## PbSnSbCl (R3m, No. 160), (0001)-plane biaxial strain: -1%
DFT-PBEsol results
lowest zone-center optical phonon frequency (negative if imaginary): 60.00 cm⁻¹

## tin silicide SnSi<sub>2</sub> (I-4m2, No. 119), in the GeSi<sub>2</sub> lattice
DFT-PBEsol results
bulk elastic modulus: 134 GPa

## 2H-SiC (P6<sub>3</sub>mc, No. 186)
DFT-PBE results
θ<sub>D</sub> from the mean sound velocity: 1143 K
measured: SiC (3-layer polytype, F-43m): Debye temperature = 1110 K (calorimetric, T→0 limit from published cryogenic heat capacities)

## TlPbBr3 (Pm-3m)
revPBE+D3(BJ) results
calculated direct band gap: 1.434 eV

## barium strontium titanium oxide BaSrTi<sub>2</sub>O<sub>6</sub> (P4/mmm, No. 123)
DFT-PBE results
unit cell dimension a: 3.982 Å
c-axis lattice parameter: 7.961 Å
density ρ: 5.481 g/cm³
mean nearest-neighbor separation: 2.144 Å
d<sub>min</sub>(Ba–first shell): 2.816 Å
maximum first-shell bond length around barium: 2.858 Å

## Mn<sub>3</sub>TeO<sub>6</sub> (R-3, No. 148), ε = +1% along [11-20], all other strain components zero
DFT-PBEsol results
net magnetization: 1.50 μB/atom

## ordered Sn<sub>0.25</sub>Ge<sub>0.75</sub>O<sub>2</sub> (Immm, No. 71)
DFT-PBE results
effective mass of electrons: 0.21 m0

## Al<sub>2</sub>NP (P-4m2, No. 115), (110)-plane biaxial strain: +2.4%
DFT-PBE results
cell volume per atom: 15.5 Å^3/atom

## strontium hafnium tin oxide Sr<sub>2</sub>HfSnO<sub>6</sub> (P4/mbm, No. 127)
rSCAN results
remark: doubtful: it includes the strain energy of another functional's geometry
ΔE vs. I4/m order: 7.646 meV atom⁻¹

## bismuth scandium aluminum oxide Bi<sub>2</sub>ScAlO<sub>6</sub> (P-6m2, No. 187)
DFT-PBEsol results
remark: without LO-TO splitting
highest phonon wavenumber at q = 0 (without LO–TO splitting): 789 cm⁻¹

## ZrMoS4, sheet, +2% biaxial strain in its plane
RPBE results
electron affinity: 6.07 eV

## Pt-Ni-Cu compound PtNiCu<sub>2</sub> (Cm, No. 8)
DFT-PBEsol results
density of electronic states g(E) within roughly 0.2 eV on either side of the Fermi level: 0.909 states/eV per atom
⟨v<sub>F</sub>⟩: 2.692 10⁵ m/s
maximum spin magnetic moment on a single atom: 0.170 μB

## Pr<sub>2</sub>GdNSe<sub>3</sub> (Pnma, No. 62)
PBE+U results
cell volume per atom: 25.7 Å^3/atom

## TiBiFe2O6 (R3, rhombohedral), biaxially strained by +3% in the (0001) plane, cell otherwise fixed
DFT-PBEsol results
maximum spin magnetic moment on a single atom: 3.610 μB
mean in-plane stress σ<sub>∥</sub> (positive = tensile): 10.58 GPa

## BiAsSe<sub>2</sub>Te, 2D sheet, +2% in-plane biaxial strain
TPSS results
remark: doubtful
electron affinity: 5.16 eV

## ordered HfS<sub>0.5</sub>Se<sub>1.5</sub> (P3m1, No. 156), (0001)-plane biaxial strain: -0.5%
PBE+D3(BJ) results
perpendicular strain ε<sub>⊥</sub> along the (0001) normal: 0.193 %

## Ge<sub>2</sub>Si (C2/m, No. 12), P = 8 GPa
HSE06@PBE results
calculated direct band gap: 1.597 eV

## ScPb2TaO6 (Amm2)
SevenNet-l3i5 (machine-learned potential) results
remark: without LO-TO splitting
highest phonon wavenumber at q = 0 (without LO–TO splitting): 709 cm⁻¹
measured: ScPb2TaO6 (Fm-3m): highest zone-centre phonon = 830 cm⁻¹ (Raman scattering)

## zirconium tungsten ruthenium silicide Zr<sub>3</sub>WRu<sub>2</sub>Si<sub>3</sub> (Amm2, No. 38)
DFT-PBE results
maximum first-shell bond length around ruthenium: 3.057 Å

## zinc-blende InP, shear strain of +2.4% between the [110] and [001] directions
HSE06@PBE results
calculated direct band gap: 0.992 eV
measured: unstrained InP (zinc blende, F-43m): band gap = 1.34 eV (300 K)

## wurtzite ZnO (P63mc), -1.5% uniaxial strain along [0001]
rigid-ion Morse (force field) results
E<sub>strained</sub> − E<sub>unstrained</sub>: 0.714 meV atom⁻¹
uniaxial stress σ (positive in tension): -1.270 GPa

## ordered Sc<sub>0.75</sub>In<sub>0.25</sub>N (C2/m, No. 12), C2/m ordering, 46% unlike pairs
PET-MAD-S 1.6 (machine-learned potential) results
enthalpy of formation: -1.64 eV atom⁻¹

## zirconium telluride ZrTe<sub>2</sub> (P-3m1, No. 164), (0001)-plane biaxial strain: -2%
DFT (LDA) results
density of electronic states g(E) within roughly 0.2 eV on either side of the Fermi level: 0.349 states/eV per atom
⟨v<sub>F</sub>⟩: 5.857 10⁵ m/s
E<sub>strained</sub> − E<sub>unstrained</sub>: 7.120 meV atom⁻¹
mean in-plane stress σ<sub>∥</sub> (positive = tensile): -2.046 GPa

## Hf<sub>3</sub>ZrS<sub>3</sub>Se<sub>5</sub> (P3m1, No. 156), (0001)-plane biaxial strain: +1.2%
HSE06@PBE results
calculated E<sub>gap</sub>: 1.12 eV